Calculations on the Nb-Ru compound NbRu (P4/mmm) (uniaxial strain ∥ [110]: +2.4%) with DFT-r2SCAN yield a DOS near EF (about ±0.2 eV) of 1.071 states/eV per atom and a Fermi velocity averaged over the Fermi surface of 4.866 10⁵ m/s.

With DFT-PBEsol, we obtain for a nanosheet of SnHfSSe3 (remark: doubtful) a workfunction of 5.91 eV.

Calculations on the Fe-Co-Mn-Ni compound FeCoMnNi (P4mm) with DFT (LDA) (remark: doubtful: it includes the strain energy of another functional's geometry) yield an E_form of 0.21 eV per atom.

With DFT-PBE, we obtain for scandium bismuth gallium oxide (ScBi2GaO6) (R3) (using the ScBi2AlO6 cell parameters) (remark: doubtful) a harmonic mean of the directional hole effective masses of 4.537 mₑ.

Calculations on aluminum nitride (AlN) (P63/mmc) (pressurized to 1.5 GPa) with GW (G₀W₀@PBEsol) yield a calculated VBM–CBM gap of 3.23 eV. Experiment gives AlN (P63mc) at ambient pressure a band gap of 6.1 eV.

With DFT-PBE, we obtain for Cd3SSe2 (Imm2) (remark: doubtful) a static εr of 11.7.

Calculations on a nanosheet of CrOBr (using the CrOCl cell parameters) with DFT-r2SCAN yield an average electron effective mass of 1.16 mₑ.

With PET-MAD-S 1.6 (machine-learned potential), we obtain for fluorite-type BaBr2 (Fm-3m) a shear modulus (VRH average) of 10.14 GPa, a Young's modulus (Voigt–Reuss–Hill average) of 26.86 GPa, a second-order elastic constant C11 of 45.15 GPa, a second-order elastic constant C12 of 15.52 GPa, a second-order elastic constant C44 of 7.84 GPa and a Poisson's ratio (Voigt–Reuss–Hill average) of 0.324.

With DFT-r2SCAN, we obtain for AuCu3-type YSn3 (Pm-3m) a Fermi velocity averaged over the Fermi surface of 7.611 10⁵ m/s, a shear modulus (VRH average) of 18.93 GPa, a Young's modulus (Voigt–Reuss–Hill average) of 51.63 GPa, a second-order elastic constant C11 of 76.58 GPa, a second-order elastic constant C12 of 56.30 GPa and a second-order elastic constant C44 of 28.73 GPa.

Calculations on a nanosheet of WVSe2Te2 (uniaxial ε = +6% along the shortest lattice translation) with DFT-PBEsol (remark: doubtful) yield a strain energy of 17.10 meV per atom.

With DFT (LDA), we obtain for body-centered tetragonal In a second-order elastic constant C44 of 6.70 GPa. Measurements on it find a C44 of 6.46 GPa (single crystal).

Calculations on ordered K0.75Rb0.25NaSe (P-43m) with DFT-PBEsol yield a wavenumber of the lowest-lying optical phonon at the Brillouin zone centre (negative if imaginary) of 39.63 cm⁻¹.

Calculations on a nanosheet of tungsten selenide (WSe2) (ε_biax = +3% in plane) with Stillinger-Weber (force field) yield a wavenumber of the lowest-lying optical phonon at the Brillouin zone centre (negative if imaginary) of 174.2 cm⁻¹.

Calculations on tin copper telluride (Sn2Cu5Te7) (C2) (uniaxial strain ∥ [001]: -3%) with DFT-PBEsol yield a mean atomic volume of 27.1 Å³/atom.

With Stillinger-Weber (force field), we obtain for ordered Hg0.5Zn0.5S0.5Se0.5 (P3m1) ((11-20) plane strained biaxially by +0.5%) a strain energy of 0.387 meV per atom and an average of the two in-plane principal stresses (tension taken as positive) of 0.525 GPa.

Calculations on alpha-Pt2Si (uniaxial strain ∥ [001]: +0.5%) with CHGNet 0.3.0 (machine-learned potential) (remark: doubtful) yield a strain energy of 0.082 meV per atom and a stress along the uniaxial loading direction (positive for tension) of 0.352 GPa.

Calculations on the Ni-Pt compound NiPt (R-3m) (using the NiCu cell parameters) with DFT-r2SCAN yield a magnetization M of 0.46 μB per atom. Experimentally, unstrained Ni0.5Pt0.5 (alloy, Fm-3m) has a saturation moment per atom of 0.22 μB (average moment per atom).

With Stillinger-Weber (force field), we obtain for Hg2Zn4Se3Te3 (P3m1) (applied [11-20]–[0001] shear of +6.75%) (remark: without LO-TO splitting) a maximum zone-center phonon frequency (no LO-TO splitting) of 313 cm⁻¹.

Calculations on platinum palladium nickel silicide (PtPdNi2Si4) (Pm) (uniaxial strain ∥ [010]: +0.75%) with PET-OMat-S (machine-learned potential) yield a mean atomic volume of 13.7 Å³/atom.

With DFT-PBEsol, we obtain for WV2MoO10 (P-4) a mean atomic volume of 13.4 Å³/atom.

Calculations on NbCrCN (P3m1) (+3% equibiaxial strain in (11-20), other strain components zero) with DFT-PBE yield an average nearest-neighbour interatomic distance of 2.135 Å, a shortest Cr–X distance (X in the first shell) of 2.084 Å and a longest center-to-vertex distance in the Cr coordination polyhedron of 2.151 Å.

With DFT-r2SCAN, we obtain for Pb4GeCSn2 (Pm) (remark: doubtful: it includes the strain energy of another functional's geometry) an E_form of 0.44 eV per atom.

Calculations on hexagonal Co2Ge (P63/mmc) with DFT-PBEsol yield a mean atomic volume of 11.1 Å³/atom.

With DFT (LDA), we obtain for zirconium niobium carbide (Zr3NbC4) (R-3m) ((0001) plane strained biaxially by -1%) a DOS near EF (about ±0.2 eV) of 0.273 states/eV per atom.